compound & symmetry & case & experimental value & method & remark & result \\
\hline
Cs2NaFeCl6 double perovskite & Fm-3m & +1.5% shear strain between [001] and [110] & unstrained Cs2NaFeCl6 (Fm-3m): ordered moment 3.4 μB (for Fe, 1.5 K, neutron powder diffraction) & B1WC & - & maximum spin magnetic moment on a single atom 4.025 μB; energy relative to the unstrained structure 0.281 meV/atom; τ 0.176 GPa \\
tetragonal Pt$_2$Ta & I4/mmm, No. 139 & - & - & MACE-MPA-0 (machine-learned potential) & - & isotropic shear modulus μ (Hill approximation) 72.55 GPa; VRH Young's modulus 199.2 GPa; c$_{11}$ 317.5 GPa; c$_{12}$ 290.7 GPa; c$_{13}$ 166.1 GPa; c$_{33}$ 466.0 GPa \\
trigonal ZnCoBa$_2$O$_2$Se$_2$ & P3m1, No. 156 & at the lattice parameters of Sr$_2$CoZnO$_2$Se$_2$ & - & DFT-r2SCAN & - & minimum optical phonon frequency ω$_{min}$ at the Γ point (imaginary modes negative) 63.41 cm-1 \\
RbNaS & P4/nmm & +0.5% uniaxial strain along [001] & - & PBEsol+D3(BJ) & - & theoretical minimum direct band gap 2.674 eV \\
trigonal Bi$_2$BaO$_6$ & P$\bar{3}$1m, No. 162 & - & - & PET-OMat-S (machine-learned potential) & - & minimum optical phonon frequency ω$_{min}$ at the Γ point (imaginary modes negative) 77.99 cm-1; lattice thermal conductivity at 300 K, averaged over x, y and z 3.466 W/(m·K); phonon thermal conductivity κ$_{ph}$ in the plane normal to c at 300 K 4.032 W/(m·K); lattice thermal conductivity κ$_L$ along c at 300 K 2.334 W/(m·K); lattice thermal conductivity (κ$_{xx}$ + κ$_{yy}$ + κ$_{zz}$)/3 at 300 K with one isotope per element 3.474 W/(m·K) \\
orthorhombic CuAgNiCo & Pmm2, No. 25 & - & - & MS-B86bl & - & ΔE$_f$ 0.23 eV/atom \\
orthorhombic VW$_2$NbC$_4$ & Cmm2, No. 35 & - & - & DFT-PBEsol & - & electrical resistivity at 300 K 34.2 uOhm cm \\
Ba2IrNiO6 & Fm-3m & +1% biaxial strain in the (001) plane & - & DFT-HSE06 & without LO-TO splitting & maximum zone-center phonon frequency (no LO-TO splitting) 755 cm-1 \\
tetragonal PbZnCuAgSe$_4$ & I$\bar{4}$, No. 82 & - & - & PET-OMat-S (machine-learned potential) & - & cell volume per atom 26.3 Å³ per atom \\
trigonal Al$_3$Ga$_2$InAs$_6$ & P3m1, No. 156 & biaxial ε$_∥$ = +4.5%, (0001) plane & - & DFT-HSE06 & - & strain perpendicular to the (0001) plane -1.723 % \\
tetragonal NiY$_2$N$_2$ & I4/mmm, No. 139 & - & - & OFR2 & doubtful: it includes the strain energy of another functional's geometry & ΔE$_f$ -1.52 eV/atom \\
orthorhombic PtMgO$_3$ & Cmcm, No. 63 & - & - & DFT-r2SCAN & - & cell volume per atom 10.2 Å³ per atom \\